Crystal & Space group & System & Theory & Remark & Magnetic moment per atom [μB/atom] & expt. \\
\hline
MnSb2O6 & P42/mnm, tetragonal & - & DFT-PBEsol & not the ground state & 0.54 & MnSb2O6 (trigonal chiral layered, P321): saturation moment per atom 0.5444 μB (powder, in a saturating field, 2.4 K, pulsed-field magnetisation) \\
FeSr2O3H & Immm, orthorhombic & - & rMS-RPBEl & - & 0.30 & - \\
Ni7W & Fm-3m, cubic & ε_[111] = +0.8%, uniaxial & LDA (VWN) & doubtful & 0.00 & - \\
tetragonal MoFeSr2O6 & I4/m, tetragonal & - & WC & - & 0.40 & saturation moment per atom 0.326 μB (tetragonal double perovskite, 5 K, 11.69% Fe/Mo antisite defects) \\